DFT results

r2SCAN+SOC gives Mg5Au (P-62m, no. 189) an electronic density of states near the Fermi level (within about 0.2 eV) of 0.250 states/eV per atom.
ωB97X gives CdPb6Se7 (I4/mmm, no. 139) (-0.5% biaxial strain parallel to (110)) (remark: doubtful: the k-mesh, or the interpolation on it, may be too coarse) a computed minimum direct band gap of 7.594 eV.
GGA-PBEsol predicts that ScAgPb (F-43m) has an elastic modulus C44 of 42.48 GPa, a Hill-averaged Poisson ratio of 0.317, a speed of sound (longitudinal, polycrystalline) of 3.735 km s⁻¹, a polycrystalline shear wave velocity of 1.933 km s⁻¹ and a Debye temperature from elastic constants of 225.9 K.
PET-MAD-S 1.6 (machine-learned potential) predicts that AgSbF6 (R-3) (at 3 GPa) has a cell volume per atom of 13.9 Å³ per atom. As measured, AgSbF6 (Ia-3) at ambient pressure has a volume of 14.70 Å³/atom (diffraction).
MACE-MPA-0+D3(BJ) (machine-learned potential) predicts that In5GaNP4As (R3) has a Voigt–Reuss–Hill shear modulus of 28.63 GPa, a VRH Young's modulus of 76.33 GPa, an elastic modulus C11 of 119.3 GPa, an elastic modulus C12 of 63.05 GPa, an elastic modulus C13 of 48.11 GPa and an elastic modulus C33 of 127.7 GPa.
SevenNet-l3i5 (machine-learned potential) gives ScAl3N4 (P3m1) (-2% biaxial strain in the (0001) plane) a cell volume per atom of 11.3 Å³ per atom.
GGA-PBEsol gives Ru2LaGeP (I4mm, no. 107) an electronic density of states near the Fermi level (within about 0.2 eV) of 0.450 states/eV per atom.
CHGNet 0.3.0 (machine-learned potential) gives Fe2Na2OTe2 (I4/mmm, no. 139) (in the unit cell of Na2Fe2OSe2) a lowest ω_opt(Γ) (< 0 if imaginary) of -138.7 cm^-1.
r2SCAN meta-GGA gives Ba2Sr2Ag4Sb3As (Cm) (remark: doubtful: the gap is so narrow that the bands may be inverted) an effective mass of electrons of 0.28 mₑ.
optPBE-vdW predicts that CaAu2Si2 (I4/mmm) (remark: without LO-TO splitting) has an ω_max(Γ) of 428 cm^-1.
HSE06 hybrid DFT gives Pt2Si (I4/mmm, no. 139) (-2.4% biaxial strain parallel to (100)) an electronic density of states near the Fermi level (within about 0.2 eV) of 0.227 states/eV per atom, an average vF of 11.08 10⁵ m/s, an E(ε) − E(0) of 17.66 meV/atom and a mean in-plane stress (negative in compression) of -7.514 GPa.
B3LYP gives Al3CuP2Se2 (P-4m2, no. 115) (in the unit cell of CuGa3P2Se2) a computed minimum direct band gap of 2.541 eV.